Simulation summary

In3Al2P5 (space group R3m); GFN1-xTB (tight binding); Hill-averaged shear modulus G_H 27.87 GPa; modulus of elasticity (Hill average) 73.52 GPa; elastic stiffness constant C11 109.0 GPa; elastic stiffness constant C12 50.41 GPa; elastic stiffness constant C13 43.32 GPa; elastic stiffness constant C33 118.0 GPa
W3Mo2 (space group I4/mmm); GGA-PBEsol; volume per atom 15.6 A^3/atom
GaAlAs2 (space group P3m1), +1.2% biaxial strain in the (0001) plane; GGA-PBEsol; CBM effective mass 0.07 m_e
rhombohedral HfTaCSi (space group R3m); GGA-PBE; density of electronic states g(E) within roughly 0.2 eV on either side of the Fermi level 0.603 states/eV per atom; mean carrier speed at the Fermi energy 4.274 10⁵ m/s
Pd (space group Fm-3m); GFN1-xTB (tight binding); Hill-averaged shear modulus G_H 8.19 GPa; modulus of elasticity (Hill average) 24.13 GPa; elastic stiffness constant C11 151.1 GPa; elastic stiffness constant C12 148.8 GPa; elastic stiffness constant C44 21.99 GPa; Poisson's ratio (Hill) 0.473; vs observed: shear modulus 43.44 GPa (fcc (A1)), Young's modulus 113 GPa (fcc), C11 227.1 GPa (single crystal, 300 K), C12 176.1 GPa (fcc, 0 K), C44 71.37 GPa (single crystal, 293 K, ultrasonic), Poisson's ratio 0.39 (fcc)
trigonal TaMo2CrN4 (space group P3m1), external pressure of 3 GPa; r²SCAN (remark: doubtful); volume per atom 9.7 A^3/atom
β-tritin tetranitride; PET-OMAD-S (machine-learned potential); lowest q = 0 optical phonon frequency ν_opt (minus sign if imaginary) -266.2 1/cm
trigonal YScInN3 (space group P3m1); r²SCAN+rVV10; lowest q = 0 optical phonon frequency ν_opt (minus sign if imaginary) 108.9 1/cm
monoclinic ordered Ge0.4Si0.6 (space group C2/m), (001) biaxial strain, ε = -2.4%; Tersoff (force field); E_strained − E_unstrained 12.37 meV atom⁻¹; ⟨σ_∥⟩ (tension positive) -3.998 GPa
FeCl2 (space group Fm-3m); GGA-PBEsol (remark: not the ground state; doubtful: it includes the strain energy of another functional's geometry); heat of formation -0.36 eV atom⁻¹; vs observed: FeCl2 (lawrencite, R-3m): formation enthalpy -341.8 kJ/mol (298 K)
ZrTiV2Co4Si4 (space group Pm), +1% biaxial strain in the (001) plane; PET-OMat-S (machine-learned potential); volume per atom 13.2 A^3/atom
orthorhombic GeZrO4 (space group Cmmm); rigid-ion Morse (force field); Hill-averaged shear modulus G_H 135.2 GPa; modulus of elasticity (Hill average) 348.5 GPa; E − E(P-4m2) -398.4 meV atom⁻¹
rhombohedral AuIn2 (space group R3m), -1.5% uniaxial deformation along [0001]; GGA-PBE; volume per atom 25.3 A^3/atom; vs observed: unstrained AuIn2 (Fm-3m): volume 22.91 Å³/atom (diffraction)
CrCuTe2 (space group P4/mmm); GGA-PBEsol; magnetic moment 0.90 μB per atom
tetragonal barium calcium tungsten oxide (Ba2CaWO6) (space group I4/m), (110) biaxial strain, ε = -1.2%; GGA-PBEsol (remark: without LO-TO splitting); highest phonon wavenumber at q = 0 (without LO–TO splitting) 832 1/cm; vs observed: unstrained Ba2CaWO6 (I4/m): highest zone-centre phonon 834 cm⁻¹ (powder, Raman)
B2 CoFe (space group Pm-3m); GGA-PBE; lattice parameter along the a axis 2.841 angstrom; ρ 8.308 g/cc; average nearest-neighbor distance ⟨d_NN⟩ 2.461 angstrom; smallest first-neighbour distance of iron 2.461 angstrom; maximum distance from Fe to its first-shell neighbors 2.461 angstrom; vs observed: a = 2.855 Å (CsCl type (B2)), density 8.23 g/cm³ (wairauite, calculated from X-ray cell)
tetragonal BaSr2Mn2O6 (space group I4/mmm); PBE+U; volume per atom 14.8 A^3/atom
hexagonal ordered W0.5Mo0.5N (space group P63/mmc); GGA-PBEsol (remark: doubtful: it includes the strain energy of another functional's geometry); heat of formation -0.54 eV atom⁻¹
monoclinic LiPS3 (space group C2/m); PET-OMat-S (machine-learned potential); heat of formation -0.59 eV atom⁻¹
rhombohedral Cr2OSe (space group R-3m); PET-OMat-S (machine-learned potential) (remark: not the ground state; without LO-TO splitting); highest phonon wavenumber at q = 0 (without LO–TO splitting) 297 1/cm
platinum(IV) selenide (PtSe2), nanosheet, same cell size and shape as ZrSe2; HSEsol; E_vac − E_CBM 4.36 eV
orthorhombic FeCoPtNi (space group Pmmm), +0.8% uniaxial deformation along [001]; GGA-PBEsol; lattice parameter along the a axis 3.580 angstrom; b-axis lattice constant 3.595 angstrom; lattice constant c 3.712 angstrom; ρ 12.81 g/cc; average nearest-neighbor distance ⟨d_NN⟩ 2.537 angstrom; smallest first-neighbour distance of cobalt 2.537 angstrom
cubic ordered Ga0.5In0.5Sb (space group F-43m); PET-OMAD-S (machine-learned potential); B_0 43 GPa
monoclinic HfZr2TiO8 (space group P2); GGA-PBEsol; CBM effective mass 0.82 m_e